First-principles data

formula; space group; system; theory; remark; result; measured
LiZnP; F-43m; -; DFT (PBE); -; atomic volume 15.8 Å³/atom; volume 16.08 Å³/atom (diffraction)
stishovite (SiO2); P42/mnm; Sn substituting for Si, 1 in 8; DFT (PBEsol); -; "theoretical largest gap near EF 4.447 eV; theoretical E_gap (HOMO-LUMO) 4.447 eV"; undoped SiO2 (P42/mnm): optical gap 8.75 eV (single crystal, 290 K, optical absorption threshold)
Hg₆SSe₂Te₃; P3m1; neutral Hg_Se (site 2 of 2), 36-atom supercell, elemental reference states; DFT (PBEsol); -; formation energy E_f 1.54 eV; -
Al6TeS2Se3; -; sheet; DFT (PBEsol); -; theoretical band gap 1.95 eV; -
SSe₃Sn₂; Cm; 2D slab, 3-layer stack; PBEsol+D3; doubtful; average electron effective mass 0.35 m₀; -
Cd₄MgS₆Zn; P3m1; neutral Cuᵢ, 36-atom supercell, elemental reference states; DFT-LDA; doubtful: it includes the strain energy of another functional's geometry; formation energy E_f 1.90 eV; -
fcc cobalt(110); -; t_film = 15.0 Å; DFT (PBE); -; work function 4.42 eV; Co (fcc, Fm-3m): work function 5 eV
CdBeSeTe; P3m1; (11-20) surface, 6.2 Å film; PBE0@PBE; -; theoretical band gap 3.43 eV; -
AuFeTe₂(101̄0); P3̄m1; t_film = 14.3 Å; PW91; doubtful; mean density of states in a window of roughly ±0.2 eV centred on EF 1.021 states/eV per atom; -
NbW₂; Fmmm; -; DFT (PBE); -; "mean density of states in a window of roughly ±0.2 eV centred on EF 0.457 states/eV per atom; Fermi velocity averaged over the Fermi surface 7.869 10⁵ m/s"; -
rock-salt yttrium mononitride; Fm3̄m; neutral V_Y, 32-atom host supercell, Y-rich regime; DFT-LDA; doubtful: it includes the strain energy of another functional's geometry; formation energy E_f 9.45 eV; -
calcium cyanamide (CaCN₂); R3̄m; neutral Cuᵢ, calculated in a cell of 52 atoms; r²SCAN+rVV10; -; "total spin moment ms of the cell 1 Bohr magnetons; highest spin magnetic moment among all atomic sites 0.038 Bohr magnetons"; -
CN₂Ta₃; Imm2; Si_C (site 2 of 2), 16.7% Si-doped; DFT (PBEsol); -; "lattice constant a 2.989 Å; unit-cell parameter b 5.779 Å; c-axis length 15.50 Å; average of the 6 shortest interatomic distances from the doping site 2.377 Å; volume change per atom 2.880 %"; -
TaNbCN; R3m; neutral N vacancy, 28-atom cell; DFT (PBEsol); -; mean density of states in a window of roughly ±0.4 eV centred on EF 0.323 states/eV per atom; -
Hf₂S₆Ti; C2/m; 2D slab, 1L; PBE+D3(BJ); -; valence band maximum below the vacuum level 6.12 eV; -
TaWCO; P3m1; (11-20) surface, 6.1 Å film; DFT (PBE); -; valence band maximum below the vacuum level 4.08 eV; -
Li9Bi2Sb; Immm; (001) surface, 7.0 Å film; r²SCAN+D3(BJ); -; E_vac − E_CBM 3.39 eV; -
CdCl2-type CoCl2; R-3m; sheet, 1 layer; vdW-DF-cx; -; cleaving energy 0.29 J/m^2; -
GeSi₂Sn(110); P4/mmm; t_film = 5.4 Å; DFT (PBE); -; work function 4.32 eV; -
NiAs-type magnesium telluride(101̄0); P6₃/mmc; t_film = 7.2 Å; DFT (PBEsol); -; theoretical band gap 1.56 eV; bulk MgTe (F-43m): band gap 3.67 eV (2 K)
Hf2GeSiO8; I-4; -; HSE06@PBE; -; "theoretical largest gap near EF 6.339 eV; theoretical E_gap (HOMO-LUMO) 6.339 eV"; -
ZrF2; -; sheet; PBEsol+SOC; -; theoretical band gap 1.54 eV; -
orthorhombic palladium disulfide; Pbca; 2D slab, 3-layer stack; rev-vdW-DF2; -; valence band maximum below the vacuum level 5.22 eV; -
BiCl₂CuS(100); Cmcm; t_film = 6.0 Å; DFT (PBE); -; theoretical band gap 1.35 eV; bulk BiCl2CuS (Cmcm): band gap 1.44 eV (polycrystal, optical transmission)